Calculated properties

We ran PBEsol on BaYb2CuO5 (Pnma) and found that its local spin moment on Yb is 0.69 μB and its local spin moment on Cu is 0.19 μB.
Experiment gives K2O2 (Cmce) a = 6.736, b = 7.001, c = 6.479 Å (diffraction, on the paper's own axes). When potassium peroxide (Cmce, no. 64) is calculated with PBE, the lattice constant a is 6.810 Å, the unit-cell edge length b is 7.064 Å and the unit-cell edge length c is 6.554 Å.
We ran PBE0 on CsOH (Cmc21) and found that its mean atomic volume is 19.1 A^3/atom.
In experiments on NaInSe2 (R-3m), the volume is 23.79 Å³/atom (diffraction). We ran HSEsol on NaInSe₂ (R3̄m, no. 166) and found that its mean atomic volume is 23.4 A^3/atom.
We ran PBE+D3 on full-Heusler Ru₂TiSn and found that its mean atomic volume is 15.1 A^3/atom.
When Ca2Ge (Pnma) (on the r2SCAN structure) is calculated with evGW0, the computed VBM–CBM gap is 1.04 eV.
In the lab, LaH2 (Fm-3m) shows a = 5.667 Å (fluorite, X-ray diffraction). When fluorite-type LaH2 (Fm-3m) is calculated with r2SCAN+D3, the lattice constant a is 5.638 Å.
When MnS (Fm-3m) is measured, the volume is 17.82 Å³/atom (diffraction). When rock-salt manganese(II) sulfide is calculated with rVV10, the mean atomic volume is 17.2 A^3/atom.
As measured, Nd4InSbS9 (P43212) has a volume of 23.53 Å³/atom (293 K, diffraction). When Nd4InSbS9 (P43212) is calculated with AM05, the mean atomic volume is 23.5 A^3/atom.
When CePt₂ (Fd3̄m, no. 227) is calculated with r2SCANh, the mean atomic volume is 19.5 A^3/atom.
In the lab, CaTa2O6 (phase not stated) shows a static permittivity of 21.2 (microwave dielectric ceramic). When CaTa2O6 (Pnma) is calculated with RPBE, the static relative permittivity is 64.0.
In the lab, Tm (P63/mmc) shows a shear modulus of 30.4 GPa (hcp, 300 K), a Young's modulus of 73.9 GPa (hcp), a Poisson's ratio of 0.213 (hcp), a C11 of 92.5 GPa (ultrasonic velocities at room temperature) and a C12 of 33.5 GPa (ultrasonic velocities at room temperature). When hexagonal close-packed thulium is calculated with revTPSS, the isotropic shear modulus is 33.3 GPa, the E (polycrystalline average) is 81.1 GPa, the isotropic Poisson ratio ν is 0.219, the elastic stiffness constant C11 is 93.3 GPa, the elastic stiffness constant C12 is 28.0 GPa and the elastic stiffness constant C13 is 23.1 GPa.